Simulation summary

orthorhombic PdSn (space group No. 62), +1% equibiaxial strain in (010); DFT (PBEsol); volume per atom: 19.0 Å³ per atom [experimental value: unstrained PdSn (Pnma): volume 18.74 Å³/atom (diffraction)]
BaHgO2 (space group R-3m); DFT (PBE); volume per atom: 25.0 Å³ per atom [experimental value: BaHgO2 (P6322): volume 20.59 Å³/atom (diffraction)]
tetragonal Sr2TiMnO6 (space group No. 123); PET-OMat-S (machine-learned potential) (remark: not the ground state); volume per atom: 12.0 Å³ per atom
Heusler TiAlRu2 (space group Fm-3m); DFT (PBEsol); volume per atom: 13.7 Å³ per atom
Mn2PtNi5 (space group Pmmm), +1% uniaxial strain along [100]; PET-OMat-S (machine-learned potential); volume per atom: 12.0 Å³ per atom
tetragonal FeO (space group No. 131); DFT (PBE) (remark: not the ground state); volume per atom: 10.2 Å³ per atom [experimental value: FeO (R-3m): volume 10.04 Å³/atom (12 K, diffraction)]
orthorhombic SiO2 (space group No. 46), -1% equibiaxial strain in (001); WC; volume per atom: 16.9 Å³ per atom [experimental value: unstrained SiO2 (P3221): volume 13.03 Å³/atom (diffraction)]
tetragonal RuCoAl2 (space group No. 139), +1% strain applied along the [100] axis; DFT (PBEsol); volume per atom: 12.4 Å³ per atom
monoclinic Pt3NiGe2Si2 (space group No. 6); MACE-MPA-0 (machine-learned potential); volume per atom: 15.2 Å³ per atom
orthorhombic In (space group No. 64); PET-OMat-S (machine-learned potential); volume per atom: 30.3 Å³ per atom [experimental value: In (I4/mmm): volume 26.02 Å³/atom (diffraction)]
CoCuAl3 (space group P3m1), -1% biaxial strain in the (11-20) plane; DFT (PBEsol); volume per atom: 13.6 Å³ per atom
tetragonal Zr3HfO8 (space group No. 123); SevenNet-l3i5 (machine-learned potential); volume per atom: 11.3 Å³ per atom